formula; space group; case; theory; remark; result; experiment
MgCuAs(112̄0) slab; P3m1; 4.1 Å thick film; HSE03; -; VBM depth below vacuum 4.97 eV; -
GeSi₂; Amm2; neutral missing Si atom (site 4 of 4), 36-site supercell, μ_Ge at the Ge-rich limit; vdW-DF-C09; doubtful: it includes the strain energy of another functional's geometry; defect formation enthalpy ΔHf 2.87 eV; -
chalcopyrite MgSnSb₂(110) slab; -; 9.2 Å thick film; GGA-PBEsol; -; VBM depth below vacuum 4.81 eV; -
FeSi-type RuGe; -; Sn at the Ge position, Sn doping level: 25%; HSE06 hybrid DFT; -; "computed largest energy gap near the Fermi level 0.509 eV; computed energy gap between occupied and unoccupied states 0.509 eV"; undoped RuGe (B20 cubic, P213): band gap 0.15 eV (ceramic, electrical resistivity)